Computed values

BaCa2Al (P4/mmm, No. 123), with the lattice vectors of BaCa2Mg / HSE06 / average band velocity magnitude at EF: 3.626 10⁵ m/s
FeAl (Cmcm, No. 63) / HSE06 / V/N: 14 A^3/atom; vs measured: FeAl (Pm-3m): volume = 12.32 Å³/atom (diffraction)
InGa5As5Sb (P3m1, No. 156) / r2SCAN / min. optical phonon freq. at Γ (imag. as negative): 33.78 1/cm
Sn2C3Si3 (Cmm2, No. 35) / r2SCAN (remark: without LO-TO splitting) / top zone-centre optical mode: 1171 1/cm